First-principles data

Q: What does r²SCAN give for a Sb4Se3Te3(0 1 0) slab (C2/m, no. 12) (thickness t = 4.1 Å)?
A: The ionization potential is 5.25 eV.

Q: What does r²SCAN give for monoclinic caustic soda (P21/m, no. 11)?
A: The a is 3.380 angstrom, the length of lattice vector b is 3.373 angstrom, the c is 5.721 angstrom and the conventional unit-cell parameter β is 105.9 deg.

Q: What does GGA-PBEsol give for In substituting for Al (next to 6 Al and 6 Ti) in TiNbAlC (P-6m2) (under +0.5% of biaxial strain in the (0001) plane, 1 in 8)?
A: The average DOS within approximately ±0.4 eV of the Fermi level is 0.348 states/eV per atom.

Task: estimate the rVV10 result for WMo3O12 (Pm, no. 6).
Answer: a 3.907 angstrom, length of lattice vector b 3.731 angstrom, c 14.15 angstrom and conventional unit-cell parameter β 90.08 deg

Q: What does HSE06@PBE give for a Mg5Zn2O7(0 0 1) slab (C2/m, no. 12) (thickness t = 13.2 Å)?
A: The ionization potential is 5.92 eV.

Q: What does PET-MAD-S 1.6 (machine-learned potential) give for In4GaP3Sb2 (R3m, no. 160)?
A: The polycrystalline shear modulus in the Voigt-Reuss-Hill approximation is 25.43 GPa, the modulus of elasticity (Hill average) is 65.91 GPa, the elastic tensor component C11 is 86.64 GPa, the elastic tensor component C12 is 35.39 GPa, the elastic tensor component C13 is 33.31 GPa and the elastic tensor component C33 is 109.9 GPa.

Q: What does r²SCAN give for Na3Ag2Cl5 (Immm, no. 71)?
A: The m_e* is 0.39 m_e.

Q: What does PBE+U give for a Sr2HfTiO6(1 0 0) slab (I4/m, no. 87) (thickness t = 5.6 Å) (remark: doubtful: it includes the strain energy of another functional's geometry)?
A: The surface formation energy is 1.07 J/m².

Q: What does GGA-PBEsol give for Ta3NbO10 (P1)?
A: The atomic volume is 12.0 Å³ per atom.

Task: estimate the HSE result for the (100) surface of Al2O3 (Pbcn) (14.2 Å film).
Answer: calculated bandgap energy 5.67 eV
In the lab, bulk Al2O3 (R-3c) shows a band gap of 9.0 eV.

Q: What does vdW-DF2 give for a zinc-blende indium monophosphide(1 1 0) slab (F-43m, no. 216) (thickness t = 16.6 Å)?
A: The calculated lowest direct bandgap is 1.041 eV.
In experiments on bulk InP (sphalerite, F-43m), the band gap is 1.35 eV (at Γ).

Task: estimate the GGA-PBEsol result for the (001) surface of Ni (Fm-3m) (8.7 Å film).
Answer: average DOS within approximately ±0.2 eV of the Fermi level 1.674 states/eV per atom, spin polarization near the Fermi level -80.86 % and maximum local spin moment 0.788 μB

Q: What does r²SCAN give for the (100) surface of YNbO4 (P21) (15.6 Å film)?
A: The ionization potential is 7.11 eV.

Task: estimate the HSE result for a nanosheet of PtS2 (platinum disulphide) (P-3m1, no. 164) (2-layer).
Answer: EA 4.59 eV

Task: estimate the GGA-PBEsol result for a neutral missing indium atom in InAs (indium monoarsenide) (Imm2, no. 44) (+2.25% biaxial (110) strain, 32-atom supercell, As-rich conditions) (remark: doubtful: it includes the strain energy of another functional's geometry).
Answer: ΔE_f 3.28 eV

Task: estimate the GGA-PBEsol result for In3Ga2Al3PN7 (Cm).
Answer: atomic volume 13.5 Å³ per atom

Q: What does GGA-PBEsol give for a Ni6AuCu2Sn3(10-10) slab (P-3m1, no. 164) (thickness t = 3.6 Å)?
A: The calculated bandgap energy is 0.00 eV.

Task: estimate the GGA-PBEsol result for a neutral missing platinum atom in BaPtSi3 (I4mm, no. 107) (25 atoms per supercell).
Answer: average DOS within approximately ±0.4 eV of the Fermi level 0.333 states/eV per atom

Task: estimate the PBEsol+D3 result for ZnSiN2 (zinc silicon nitride) (R3m, no. 160).
Answer: calculated largest energy gap near the Fermi level 0.724 eV and calculated HOMO-LUMO gap 0.724 eV

Task: estimate the GGA-PBEsol result for a neutral missing phosphorus atom (site 2 of 2) in TiP (titanium(III) phosphide) (P63/mmc, no. 194) (32-atom cell, P-rich growth conditions).
Answer: ΔE_f 3.71 eV

Q: What does MACE-MPA-0 (machine-learned potential) give for a neutral Mo interstitial in TaWMo2Se8 (Pmm2) (24-atom cell, from the pure elements) (remark: doubtful: it includes the strain energy of another functional's geometry)?
A: The ΔE_f is 3.15 eV.

Q: What does GGA-PBE give for a GeSiO4(0 1 0) slab (Cmmm, no. 65) (thickness t = 12.3 Å)?
A: The ionization potential is 7.93 eV.

Task: estimate the LAK result for a sulfur atom occupying an arsenic lattice site in CdAs2 (cadmium diarsenide) (I4122, no. 98) (substituted fraction x = 1/16).
Answer: calculated largest energy gap near the Fermi level 0.770 eV and calculated HOMO-LUMO gap 0.000 eV
When undoped CdAs2 (tetragonal, I4122) is measured, the band gap is 1.0 eV.

Q: What does LDA give for a TiCrC2(11-20) slab (R-3m, no. 166) (thickness t = 4.4 Å) (remark: doubtful: it includes the strain energy of another functional's geometry)?
A: The surface formation energy is 3.59 J/m².